Calculated properties

Q: What does r²SCAN give for the (221) surface of VRu3 (space group Pm-3m)?
A: The electron work function is 4.47 eV.

Task: estimate the r²SCAN result for a (130)-oriented surface of O1 Zr3 (space group Cmmm).
Answer: electron work function 4.22 eV

Measurements on VTe2 (P-3m1) find a work function of 4.7 eV (film, 1 layer, (001) face, 300 K, synchrotron photoemission).
Q: What does r2SCAN+D4 give for the (0001) surface of VTe2 (space group P-3m1)?
A: The electron work function is 5.15 eV.

Q: What does r²SCAN give for a (103)-oriented surface of Ta3 W1 (space group P4/mmm)?
A: The electron work function is 4.49 eV.

Q: What does r²SCAN give for a (102)-oriented surface of Cu1 Ni4 Pd3 (space group P4/mmm)?
A: The electron work function is 4.58 eV.

Q: What does r²SCAN give for a (201)-oriented surface of Co2 In1 Ti2 (space group P4/mbm)?
A: The electron work function is 4.11 eV.

Q: What does r2SCAN+rVV10 give for a (01-12)-oriented surface of Cs1 I2 Rb2 (space group P-3m1)?
A: The electron work function is 1.93 eV.

Task: estimate the r²SCAN result for a (100)-oriented surface of L10 NiPt.
Answer: electron work function 4.80 eV

Q: What does r²SCAN give for the (110) surface of Sc3AlO (space group Pm-3m)?
A: The electron work function is 2.82 eV.

Task: estimate the r²SCAN result for a (01-15)-oriented surface of Co3 Mn2 (space group R-3m).
Answer: electron work function 4.60 eV

Task: estimate the r²SCAN result for a (101)-oriented surface of thorium sesquiselenide (Th2Se3) (space group Pnma).
Answer: electron work function 3.86 eV

Task: estimate the PBEsol result for the (01-12) surface of MgTi2CN2 (space group P-3m1).
Answer: electron work function 3.98 eV

Q: What does PBEsol give for a (113)-oriented surface of Ag1 Mn1 Pd4 (space group P4/mmm)?
A: The electron work function is 4.97 eV.

Task: estimate the PBEsol result for the (110) surface of Ni2Pd4In (space group Cmmm).
Answer: electron work function 4.81 eV

In the lab, VN (Fm-3m) shows a work function of 3.56 eV.
Q: What does r²SCAN give for a (20-21)-oriented surface of vanadium mononitride (VN) (space group P-62m)?
A: The electron work function is 4.64 eV.

Q: What does r²SCAN give for a (001)-oriented surface of Co4 Fe1 Ga3 (space group P4/mmm)?
A: The electron work function is 4.46 eV.

Task: estimate the r²SCAN result for a (10-11)-oriented surface of Ru4 Sc3 Zn5 (space group P-3m1).
Answer: electron work function 3.72 eV

Task: estimate the r²SCAN result for a (100)-oriented surface of B2 Ni2 Tc1 (space group C2/m) (spin polarisation off).
Answer: electron work function 5.28 eV

Task: estimate the PBEsol result for a (10-14)-oriented surface of Mn7 Nb4 Zr2 (space group R-3m) (spin polarisation off).
Answer: electron work function 4.37 eV

Q: What does r²SCAN give for a (20-23)-oriented surface of Co1 Ir1 (space group P63/mmc)?
A: The electron work function is 5.05 eV.

Task: estimate the r²SCAN result for a (001)-oriented surface of Ni1 Pd2 Zn1 (space group P4/mmm).
Answer: electron work function 4.21 eV

Task: estimate the r²SCAN result for a (01-11)-oriented surface of La1 Mn2 N2 (space group P-3m1).
Answer: electron work function 2.33 eV

Q: What does r²SCAN give for a (01-11)-oriented surface of Mn3 Ti1 V1 Zr1 (space group P-3m1)?
A: The electron work function is 3.75 eV.

Q: What does r2SCAN+rVV10 give for a (010)-oriented surface of In1 Sb1 Sn3 (space group Imma)?
A: The electron work function is 4.26 eV.